Simulation summary

With HSE06 hybrid DFT, we obtain for Pt$_2$Cu$_5$Ag (I4/mmm) an E$_f$ of -0.12 eV/atom.
Calculations on Sr$_2$AgAuCu$_2$Si$_4$ (C222) with MACE-MPA-0 (machine-learned potential) yield an E$_f$ of -0.36 eV/atom.
Calculations on AlFeB$_2$O$_6$ (R-3) with DFT-LDA (remark: not the ground state) yield a net magnetic moment μ of 0.50 μB/atom.
With HISS, we obtain for ReNi$_2$ (Cmcm) (remark: without LO-TO splitting) a maximum zone-center phonon frequency (no LO-TO splitting) of 292 cm-1.
With HSE06 hybrid DFT, we obtain for BaHfBi2O8 (C2/m) a theoretical bandgap energy of 1.99 eV.
Calculations on Al$_2$NP (R3m) ((0001) biaxial strain, ε = -1.2%) with HSE06+D3(BJ) yield a theoretical bandgap energy of 0.20 eV.
With DFT-LDA, we obtain for CuSiS$_3$ (Pmma) (remark: doubtful: it includes the strain energy of another functional's geometry) an E$_f$ of -0.43 eV/atom.
Calculations on CoNi$_3$Ga$_4$Ge$_4$ (I-42m) (-2.4% [110] uniaxial strain) with HSE06 hybrid DFT yield a theoretical bandgap energy of 0.00 eV.
Calculations on RuCu8 (I4/mmm) with GGA-PBEsol (remark: without LO-TO splitting) yield a maximum zone-center phonon frequency (no LO-TO splitting) of 239 cm-1.
Calculations on TiRhCuPb (F-43m) with PBEsol+DMFT yield a long-time d-shell moment in the paramagnet (maximum over sites) of 0.121 μ_B, a maximum instantaneous local moment of a d shell of 1.620 μ_B and a quasiparticle mass enhancement 1/Z of 1.168.
With HSE06 hybrid DFT, we obtain for YIn4GaN6 (C2/m) (on the lattice of ScIn4GaN6) a theoretical lowest direct bandgap of 1.491 eV.
Experimentally, unstrained Si (Ia-3) has a volume of 18.26 Å³/atom (diffraction). Calculations on elemental silicon-III ((111) biaxial strain, ε = -0.5%) with HSEsol yield an average volume per atom of 17.7 Å³ per atom.
With r2SCAN meta-GGA, we obtain for AlN (Fm-3m) (+1.2% shear strain between [110] and [001]) an E$_{strain}$ of 1.254 meV/atom and a τ$_{shear}$ of 4.068 GPa.
Calculations on Ti$_6$AuAs$_2$ (P-62m) with GGA-PBEsol yield an average volume per atom of 16.1 Å³ per atom.
With MACE-MPA-0 (machine-learned potential), we obtain for SnPbSe$_4$O$_{12}$ (P-1) a v$_t$ (polycrystal) of 1.583 km s⁻¹ and a Debye temperature derived from elastic moduli of 205.1 K.
With r2SCAN meta-GGA, we obtain for ScNi$_4$Au (F-43m) (+1.2% [111] uniaxial strain) an average volume per atom of 12.9 Å³ per atom.